* Pb2Si6CGe7 in P3m1, at 0.5 GPa: vdW-DF-cx calculated VBM–CBM gap 0.0 eV
* Mo3WSeTe7, atomically thin sheet, in-plane ε_xx = ε_yy = +0.5%: DFT (PBE) calculated VBM–CBM gap 0.0 eV
* NaSnP in P4/nmm: DFT (PBEsol) calculated VBM–CBM gap 0.0 eV [measured: NaSnP (P63mc): band gap = 0.95 eV (powder, diffuse reflectance)]
* Co12WNb3 in P4/mmm: WC calculated VBM–CBM gap 0.0 eV
* copper tungsten sulfide, atomically thin sheet, uniaxially strained in-plane by +4%, normal to a shortest lattice vector: HSE06 hybrid DFT calculated VBM–CBM gap 2.5 eV
* smithsonite (ZnCO3) in R-3c, -3.6% uniaxial strain along [0001], other dimensions held: HSE06@PBE calculated VBM–CBM gap 6.0 eV
* tetragonal sodium metatantalate in P4/mbm: HSE06@PBE calculated VBM–CBM gap 4.1 eV [measured: NaTaO3 (perovskite): band gap = 4.0 eV (approximate value)]
* alpha-aluminum trifluoride: HSE06@PBE calculated VBM–CBM gap 10.5 eV [measured: band gap = 11.0 eV (approximate value)]
* Ge2TiSnO6 in R3m: HSE06 hybrid DFT calculated VBM–CBM gap 2.5 eV
* WTaAs2 in Pmm2, -1% [001] uniaxial strain: r2SCAN meta-GGA calculated VBM–CBM gap 0.0 eV
* TiZrBa2O6 in Amm2, +2% (100) biaxial strain: HSEsol calculated VBM–CBM gap 4.4 eV [measured: unstrained TiZrBa2O6 (alloy, Pm-3m): band gap = 3.3 eV (diffuse reflectance)]
* body-centered cubic molybdenum, at 9 GPa: DFT (PBEsol) calculated VBM–CBM gap 0.0 eV [measured: Mo (Im-3m) at ambient pressure: band gap = 0 eV (a metal, no gap)]
* chromium disulfide in Pa-3: DFT (PBEsol) calculated VBM–CBM gap 0.0 eV
* Ca2ZrTiO6 in P4/mmm: mBJ calculated VBM–CBM gap 2.6 eV
* AlInPCl in R3m, in the unit cell of AuAlPCl: PBE+D3(BJ) calculated VBM–CBM gap 0.0 eV
* ordered Si1.25Ge1.75P4 in P1: HSE06@PBE calculated VBM–CBM gap 0.9 eV
* wurtzite aluminium nitride in P63mc: HSE06 hybrid DFT calculated VBM–CBM gap 5.6 eV [measured: band gap = 6.2 eV (wurtzite, 298 K)]
* ordered W0.5Mo0.5Te2 in Pmn21, -1% (001) biaxial strain: optB88-vdW calculated VBM–CBM gap 0.0 eV
* ordered W0.5Mo0.5S2 in P-6m2, [11-20] axis strained by +2.4%, remaining dimensions unchanged: GFN1-xTB (tight binding) calculated VBM–CBM gap 0.7 eV [measured: unstrained W0.5Mo0.5S2 (alloy, P63/mmc): band gap = 1.4 eV (photoluminescence at ambient conditions)]
* Ta5NbN6 in Imm2, -0.8% biaxial strain in the (001) plane: DFT (PBE) calculated VBM–CBM gap 0.0 eV
* 1T-stannic selenide: GW (G₀W₀@LDA) calculated VBM–CBM gap 0.8 eV [measured: band gap = 1.0 eV]
* ZrHf5CN5 in Cm, -2.4% [001] uniaxial strain: DFT (PBE) calculated VBM–CBM gap 0.0 eV
* HfSnO4 in P2/c, on the lattice of HfTiO4: DFT-LDA calculated VBM–CBM gap 3.7 eV
* GaAl3P4 in Cc: DFT-LDA calculated VBM–CBM gap 1.5 eV
* Al3GaZn2O8 in Cm, -1% [001] uniaxial strain: DFT (PBE) calculated VBM–CBM gap 2.2 eV
* ordered ZnS0.5Se0.5 in Cm, +0.5% (100) biaxial strain: HSE06@PBE calculated VBM–CBM gap 2.7 eV
* zirconium oxide in C2/m, in the unit cell of TiO2: PBE0 (remark: doubtful: a control may not isolate what it is meant to, or may not be quite as described) calculated VBM–CBM gap 6.4 eV [measured: unstrained ZrO2 (phase not stated): band gap = 5.8 eV]
* CdBe3O4 in Pm: HSE06@PBE calculated VBM–CBM gap 3.4 eV
* zinc-blende ZnS in F-43m, -1.5% biaxial strain in the (110) plane: HSE06@PBE calculated VBM–CBM gap 3.4 eV [measured: unstrained ZnS (β, F-43m): band gap = 3.6 eV (0 K)]
* GeO2 in C2/c, +0.5% biaxial strain in the (001) plane: DFT (PBEsol) calculated VBM–CBM gap 3.5 eV [measured: unstrained GeO2 (amorphous): optical gap = 5.6 eV (absorption edge, fused glass)]
* WC-type niobium(III) nitride, +1% (0001) biaxial strain: LDA+SOC calculated VBM–CBM gap 0.0 eV [measured: unstrained NbN (δ, cubic, Fm-3m): band gap = 0 eV (a metal, no gap)]
* Zn2Mg2TeSe3 in Fmm2, -1.5% (001) biaxial strain: HSE06@PBE calculated VBM–CBM gap 2.4 eV